According to DFT-HSE06, Cr substituting for Mg (4-fold site) in Mg3BN3 (P63/mmc) (1 in 18) has a calculated widest band gap in the vicinity of the Fermi level of 1.888 eV, a calculated energy gap between occupied and unoccupied states of 1.888 eV, a total magnetization of the cell of 4 μB and a largest local spin magnetic moment μ_spin of 3.139 μB.

At the DFT-HSE06 level, Ba2HfSe4 (P21/m) shows a calculated widest band gap in the vicinity of the Fermi level of 2.961 eV and a calculated energy gap between occupied and unoccupied states of 2.961 eV.

According to DFT-HSE06, a manganese dopant on an iron site in Al₂FeLiO₆ (C2/m) (1-in-5 replacement) (remark: not the ground state) has a calculated widest band gap in the vicinity of the Fermi level of 1.789 eV, a calculated energy gap between occupied and unoccupied states of 0.439 eV, a total magnetization of the cell of 14 μB and a largest local spin magnetic moment μ_spin of 2.860 μB.

At the DFT-HSE06 level, an iron dopant on a phosphorus site in enargite-type Cu₃PS₄ (1-in-4 replacement) (remark: doubtful: the moment doesn't fit the electron count, so bands are partly filled on this k-mesh) shows a calculated widest band gap in the vicinity of the Fermi level of 1.377 eV, a calculated energy gap between occupied and unoccupied states of 0.000 eV, a total magnetization of the cell of 3.25 μB and a largest local spin magnetic moment μ_spin of 3.628 μB.

According to DFT-HSE06, Ge substituting for As (4-fold site) in Ba3PAs (Cmmm) (1 in 6) has a calculated widest band gap in the vicinity of the Fermi level of 0.552 eV, a calculated energy gap between occupied and unoccupied states of 0.552 eV, a total magnetization of the cell of 1 μB and a largest local spin magnetic moment μ_spin of 0.540 μB.

According to DFT-HSE06, a mercury dopant on a gallium site (site 2 of 6) in a sheet of Ga₆SeTe₅ (1-in-18 replacement) has a calculated widest band gap in the vicinity of the Fermi level of 1.410 eV, a total magnetization of the cell of 1 μB and a largest local spin magnetic moment μ_spin of 0.131 μB.

At the RS-DDH+SOC level, Sn substituting for Pb (site 3 of 4) in MgPb7Se8 (P-1) (1 in 14) shows a calculated widest band gap in the vicinity of the Fermi level of 0.252 eV and a calculated energy gap between occupied and unoccupied states of 0.252 eV.

According to DFT-HSE06, Al₂SeTe₃Zn (P1) has a calculated widest band gap in the vicinity of the Fermi level of 2.457 eV and a calculated energy gap between occupied and unoccupied states of 2.457 eV.

According to DFT-HSE06, neutral magnesium on the zinc site in MgTe₃Zn₂ (I4̄m2) (30 atoms per supercell) has a calculated widest band gap in the vicinity of the Fermi level of 2.546 eV and a calculated energy gap between occupied and unoccupied states of 2.546 eV.

According to DFT-HSE06, a neutral O vacancy (site 3 of 4) in CsLiCd3O4 (Cm) (27-atom cell) has a calculated widest band gap in the vicinity of the Fermi level of 2.019 eV and a calculated energy gap between occupied and unoccupied states of 2.019 eV.

According to DFT-HSE06, Ta substituting for Y (site 4 of 4) in Ba3Y4O9 (R3) (25% Ta) has a calculated widest band gap in the vicinity of the Fermi level of 4.127 eV and a calculated energy gap between occupied and unoccupied states of 0.208 eV. As measured, undoped Ba3Y4O9 (R3) has a band gap of 5.59 eV (powder, diffuse reflectance).

At the r2SCAN+D3(BJ) level, Bi₂S₂Sb₄Te₇ (P3m1) shows a calculated widest band gap in the vicinity of the Fermi level of 0.279 eV and a calculated energy gap between occupied and unoccupied states of 0.279 eV.

At the DFT-HSE06 level, a tin dopant on an arsenic site in AsPRu (P2/m) (1-in-8 replacement) shows a calculated widest band gap in the vicinity of the Fermi level of 0.292 eV and a calculated energy gap between occupied and unoccupied states of 0.000 eV. Measurements on undoped AsPRu (phase not stated) find an optical gap of 0.8 eV (298 K, approximate, sintered powder, diffuse reflectance).

At the DFT-r2SCAN level, an aluminum dopant on a tin site in Sb₂SnZn (I4̄2d) (1-in-10 replacement) shows a calculated widest band gap in the vicinity of the Fermi level of 0.310 eV and a calculated energy gap between occupied and unoccupied states of 0.000 eV. In experiments on undoped Sb2SnZn (chalcopyrite, I-42d), the band gap is 0.4 eV.

At the DFT-HSE06 level, neutral zinc on the aluminum site (site 2 of 2) in Al₄O₇Zn (C2/c) (48 atoms per supercell) shows a calculated widest band gap in the vicinity of the Fermi level of 3.535 eV, a calculated energy gap between occupied and unoccupied states of 1.720 eV, a total magnetization of the cell of 1 μB and a largest local spin magnetic moment μ_spin of 0.704 μB.

According to PBEsol+D3(BJ), a neutral vacancy on the bismuth sublattice (site 1 of 2) in Bi₂CsMg₂Rb (P4mm) (24 atoms per supercell) (remark: doubtful) has a calculated widest band gap in the vicinity of the Fermi level of 0.402 eV.

At the DFT-HSE06 level, CuGaHg₂S₄ (I4̄) shows a calculated widest band gap in the vicinity of the Fermi level of 1.045 eV and a calculated energy gap between occupied and unoccupied states of 1.045 eV.

According to DFT-PBEsol, inverse spinel Ga₂NiO₄ (Imma) (remark: not the ground state) has a calculated widest band gap in the vicinity of the Fermi level of 0.463 eV and a calculated energy gap between occupied and unoccupied states of 0.463 eV. Experimentally, Ga2NiO4 (alloy, Fd-3m) has a band gap of 3.8 eV (film, spectroscopic ellipsometry).

At the DD-r2SCANH+SOC level, Ca2SnS4 (Ama2) shows a calculated widest band gap in the vicinity of the Fermi level of 4.290 eV and a calculated energy gap between occupied and unoccupied states of 4.290 eV. As measured, Ca2SnS4 (orthorhombic) has a band gap of 2.32 eV.

According to DFT-HSE06, an antimony dopant on a palladium site (site 2 of 3) in vysotskite (PdS) (P4₂/m) (1-in-16 replacement) has a calculated widest band gap in the vicinity of the Fermi level of 0.255 eV and a calculated energy gap between occupied and unoccupied states of 0.000 eV. Experimentally, PdS (P42/m) has a band gap of 1.6 eV (approximate, n-type).

According to DFT-HSE06, N substituting for O in LiH2OCl (Pmma) (1 in 8) (remark: doubtful) has a calculated widest band gap in the vicinity of the Fermi level of 3.552 eV.

At the DFT-r2SCAN level, a neutral vacancy on the aluminum sublattice (next to 4 P) in Al₂AsGa₂P₃ (P3m1) (32 atoms per supercell) (remark: doubtful: the moment doesn't fit the electron count, so bands are partly filled on this k-mesh) shows a calculated widest band gap in the vicinity of the Fermi level of 1.321 eV and a calculated energy gap between occupied and unoccupied states of 0.000 eV.

According to HISS, W substituting for Si (site 4 of 8) in 24R-SiC (R3m) (4.17% W) has a calculated widest band gap in the vicinity of the Fermi level of 1.036 eV, a calculated energy gap between occupied and unoccupied states of 1.010 eV, a total magnetization of the cell of 2 μB and a largest local spin magnetic moment μ_spin of 1.005 μB. When undoped SiC (24R, R3m) is measured, the band gap is 2.73 eV.

At the revM11 level, a neutral vacancy on the gallium sublattice (site 4 of 6) in AsGa₆P₃Sb₂ (P3m1) (36 atoms per supercell) shows a calculated widest band gap in the vicinity of the Fermi level of 0.536 eV, a calculated energy gap between occupied and unoccupied states of 0.000 eV and a largest local spin magnetic moment μ_spin of 0.253 μB.